According to HSE06, hexagonal Mo4ZnAlC2 in P-6m2, no. 187 has an E_f of -0.1 eV atom⁻¹.

According to PBEsol, FeCoSnSi3 in C2 has an E_f of -0.2 eV atom⁻¹.

In the lab, unstrained CdS (F-43m) shows a volume of 24.81 Å³/atom (diffraction). According to PET-OMat-S (machine-learned potential), zinc-blende cadmium sulfide in F-43m, no. 216 (+2.4% uniaxial strain along [111]) has a mean atomic volume of 26 Å³ per atom.

At the r2SCAN level, tetragonal LuGe2NbO8 in I-4, no. 82 shows a D_calc of 7.186 g cm⁻³, an average distance from each atom to its closest neighbor of 1.831 angstrom, a lattice constant a of 4.846 angstrom, a length of lattice vector c of 10.65 angstrom and a mean distance between the lutetium site and the 8 closest atoms of 2.276 angstrom.

According to HSE06, hexagonal TaRuCo in P63/mmc, no. 194 (-1.5% uniaxial strain along [0001]) (remark: without LO-TO splitting) has a highest Γ-point phonon frequency of 301 1/cm.

According to LDA, tetragonal B2PSb in I-42d, no. 122 has an E_f of 0.0 eV atom⁻¹.

According to r2SCAN, hexagonal Pt5Al in P-62m, no. 189 has a D(E) averaged from about 0.2 eV below to about 0.2 eV above E_F of 0.887 states/eV per atom.

At the PBEsol level, monoclinic Cs3RbPd2Te4 in C2, no. 5 shows a mean atomic volume of 36 Å³ per atom.

At the B1WC level, trigonal GaAl3As3Sb in P3m1, no. 156 (+2.4% biaxial strain in the (0001) plane) shows a mean atomic volume of 25 Å³ per atom.

According to r2SCAN+D3(BJ), orthorhombic Ni2CuAgC8N8 in Amm2, no. 38 (remark: doubtful) has a m_e* of 1.70 m0.

At the HSEsol+SOC level, monoclinic TaNbPt2Pd8 in C2/m, no. 12 (+4.5% uniaxial strain along [100]) shows a theoretical E_g of 0.0 eV.

At the r2SCAN+D3(BJ)-ATM level, LiLuRuH6 in F-43m shows a total (electronic + ionic) dielectric constant of 13.

At the HSE06 level, rhombohedral LaNiSi2 in R-3m, no. 166 (remark: without LO-TO splitting) shows a highest Γ-point phonon frequency of 333 1/cm.

At the HSE06 level, LuScZnIn in I4/mmm (+3% biaxial strain in the (110) plane) shows a theoretical E_g of 0.0 eV.

According to GW (G0W0@r2SCAN), trigonal Sr3Ti2SnO9 in P-3m1, no. 164 (-3.6% uniaxial strain along [11-20], other dimensions held) has a theoretical minimum vertical band gap of 4.681 eV.

At the HSE06+D3 level, orthorhombic cyanogen in Pbca, no. 61 (at 2 GPa) shows a lattice constant a of 5.742 angstrom, a unit-cell edge length b of 6.811 angstrom, a length of lattice vector c of 5.931 angstrom, a D_calc of 1.490 g cm⁻³, an average distance from each atom to its closest neighbor of 1.152 angstrom and a shortest bond length from C to its first coordination sphere of 1.152 angstrom.

According to r2SCAN, FeSi-type PtAl (-0.8% biaxial strain in the (111) plane) has a D(E) averaged from about 0.2 eV below to about 0.2 eV above E_F of 0.188 states/eV per atom, a strain energy per atom of 1.873 meV atom⁻¹ and an average in-plane stress (tensile positive) of -2.626 GPa.

According to GW (G0W0@r2SCAN), hexagonal Cd2HgS3 in P63mc, no. 186 has a theoretical E_g of 1.3 eV.

In experiments on Ge3N4 (Fd-3m) at ambient pressure, the highest zone-centre phonon is 854 cm⁻¹ (polycrystal, Raman). At the PBEsol level, cubic spinel germanium nitride (at 10 GPa) (remark: without LO-TO splitting) shows a highest Γ-point phonon frequency of 878 1/cm.

According to SCAN+rVV10, Ca3BAsO3 in P63/mmc has an E_f of -2.7 eV atom⁻¹.

According to LDA, orthorhombic Sc2InGaN4 in Amm2, no. 38 has an orientationally averaged electronic relative permittivity ε_r,∞ of 6.818 and an orientationally averaged refractive index in the long-wavelength limit of 2.611.

According to PBEsol, tetragonal Ge3Si in P-4m2, no. 115 (at 2 GPa) has a m_e* of 0.11 m0.

At the HSE06 level, tetragonal YCuMnGe2 in I-4m2, no. 119 (remark: without LO-TO splitting) shows a highest Γ-point phonon frequency of 258 1/cm.

According to v2-sregTM, RbK2OCl in P4/mbm has a direction-averaged hole mass m_h (harmonic mean) of 1.137 m0.

At the r2SCAN level, tetragonal InAl3P4 in P-4m2, no. 115 shows a lowest Γ-point phonon frequency excluding acoustic modes (imaginary reported as negative) of 81.86 1/cm, an average κ_L at room temperature of 35.48 W/mK, a phonon thermal conductivity perpendicular to the c-axis at room temperature of 43.03 W/mK, a c-axis lattice thermal conductivity at room temperature of 20.37 W/mK and an isotropic average of the lattice thermal conductivity tensor at room temperature in the absence of isotopic disorder of 35.54 W/mK.

At the SevenNet-0 (machine-learned potential) level, trigonal MnNi3Ga2 in P-3m1, no. 164 (remark: without LO-TO splitting) shows a highest Γ-point phonon frequency of 226 1/cm.

At the r2SCAN+rVV10 level, monoclinic Sn2CdO2Cl2 in C2/m, no. 12 (on the lattice of Sn2ZnO2Cl2) shows an average distance from each atom to its closest neighbor of 2.299 angstrom and a mean distance between the cadmium site and the 2 closest atoms of 2.135 angstrom.

According to PBEsol, Sc2Se3 in R-3c has a Debye temperature from elastic constants of 294.7 K.

According to N12-SX, cubic MgLaYAl in F-43m, no. 216 has a D(E) averaged from about 0.2 eV below to about 0.2 eV above E_F of 0.392 states/eV per atom and a mean carrier speed at the Fermi energy of 4.870 10⁵ m/s.

According to PBEsol, orthorhombic Tl2SCl6 in Immm, no. 71 has a lowest Γ-point phonon frequency excluding acoustic modes (imaginary reported as negative) of 27.99 1/cm, an orientationally averaged electronic relative permittivity ε_r,∞ of 5.134 and an orientationally averaged refractive index in the long-wavelength limit of 2.266.

According to PBEsol, orthorhombic ZrZn5 in Cmmm, no. 65 (remark: without LO-TO splitting) has a highest Γ-point phonon frequency of 231 1/cm.

At the OFR2 level, W2IrRu in Cmmm shows a D(E) averaged from about 0.2 eV below to about 0.2 eV above E_F of 0.758 states/eV per atom and a mean carrier speed at the Fermi energy of 5.535 10⁵ m/s.